crystal; symmetry; functional; remark; result; experimental value
LiI; Fm-3m, No. 225; rev-vdW-DF2; -; lattice constant a 5.961 Å; a = 6.01 Å (rock salt)
fcc Ca; -; LDA; -; lattice constant a 5.336 Å; a = 5.58 Å
CuFeS2; I-42d, No. 122; HSE06+D3; D3 may have made this false; "lattice constant a 5.251 Å; lattice constant c 10.344 Å"; a = 5.299, c = 10.434 Å (chalcopyrite)
cubic BaTiO3; -; rev-vdW-DF2; -; lattice constant a 3.996 Å; a = 4.012 Å (cubic perovskite, above 200 C)
MgIn2S4; Imma; MS2; -; "lattice constant a 7.644 Å; lattice constant b 7.574 Å; lattice constant c 10.702 Å"; -
ErPdBi; F-43m, No. 216; HSEsol; -; lattice constant a 6.558 Å; a = 6.595 Å (300 K, powder X-ray diffraction)
CsNbB2O6; Pmn21, No. 31; AM05; -; "lattice constant a 7.593 Å; lattice constant b 4.022 Å; lattice constant c 9.806 Å"; a = 7.527, b = 3.988, c = 9.717 Å (diffraction, on the paper's own axes)
CrBr3; R-3, No. 148; r²SCAN-L; -; "lattice constant a 6.396 Å; lattice constant c 19.339 Å"; a = 6.302, c = 18.332 Å (rhombohedral BiI3 type, 300 K, hexagonal setting, powder diffraction)
Pd2Si; P-62m; optB86b-vdW; -; "lattice constant a 6.488 Å; lattice constant c 3.505 Å"; a = 6.496, c = 3.433 Å (Fe2P type)
chalcopyrite CdSnAs2; I-42d; r²SCAN+D3; -; "lattice constant a 6.112 Å; lattice constant c 11.959 Å"; a = 6.089, c = 11.925 Å (chalcopyrite, 298 K)
K2Si4O9; P63/m, No. 176; vdW-DF2; -; "lattice constant a 6.732 Å; lattice constant c 9.689 Å"; a = 6.612, c = 9.51 Å (diffraction)
L10 PtHg; -; r²SCAN+D4; -; "lattice constant a 2.991 Å; lattice constant c 3.893 Å"; a = 2.971, c = 3.825 Å (diffraction)
NiSO4·H2O; C2/c; HSE06+D3; D3 may have made this false; "lattice constant a 6.717 Å; lattice constant b 7.648 Å; lattice constant c 7.387 Å; cell angle β 116.91 degrees"; a = 6.829, b = 7.605, c = 7.463 Å (monoclinic kieserite type (alpha), single crystal, 293 K, C2/c setting, single-crystal XRD, on the paper's own axes)
Ni3P; I-4; HSE06+D3; -; "lattice constant a 8.841 Å; lattice constant c 4.232 Å"; a = 8.952, c = 4.388 Å
CsCl-type LaAg; Pm-3m, No. 221; HSE06; -; lattice constant a 3.840 Å; a = 3.814 Å (CsCl type, polycrystal, 298 K, X-ray diffraction)
ilmenite-type CoTiO3; -; LAK; -; "lattice constant a 5.098 Å; lattice constant c 14.005 Å"; a = 5.066, c = 13.918 Å (ilmenite type, 298 K, X-ray diffraction)
B1 KF; -; r²SCAN-L; -; lattice constant a 5.309 Å; a = 5.33 Å (sodium chloride structure, 298 K)
LaNiC2; Amm2, No. 38; r²SCAN; -; "lattice constant a 4.012 Å; lattice constant b 4.535 Å; lattice constant c 6.115 Å"; a = 3.957, b = 4.561, c = 6.199 Å (orthorhombic CeNiC2 type, 300 K, neutron powder diffraction, on the paper's own axes)
CsLiSO4; Pnma, No. 62; LAK; -; "lattice constant a 8.614 Å; lattice constant b 5.431 Å; lattice constant c 9.540 Å"; a = 8.82, b = 5.456, c = 9.456 Å (diffraction, on the paper's own axes)
InSb2S4Cl; C2/m, No. 12; rev-vdW-DF2; -; "lattice constant a 19.911 Å; lattice constant b 3.879 Å; lattice constant c 11.472 Å; cell angle β 118.41 degrees"; a = 19.877, b = 3.852, c = 11.484 Å (293 K, X-ray diffraction, on the paper's own axes)
demicheleite-(Cl) (BiSCl); Pnma; RPBE; it relaxed far from the starting structure; "lattice constant a 8.429 Å; lattice constant b 4.104 Å; lattice constant c 13.230 Å"; a = 7.751, b = 3.995, c = 9.992 Å (diffraction, on the paper's own axes)
A15 V3Ga; -; r²SCAN+rVV10; -; lattice constant a 4.798 Å; a = 4.816 Å (A15)
VOCl; Pmmn; HSE06+D3; -; "lattice constant a 3.271 Å; lattice constant b 3.733 Å; lattice constant c 7.804 Å"; a = 3.295 Å (powder X-ray Rietveld refinement, on the paper's own axes)
alpha-Hf; -; AM05; -; "lattice constant a 3.159 Å; lattice constant c 4.999 Å"; a = 3.197, c = 5.058 Å (diffraction)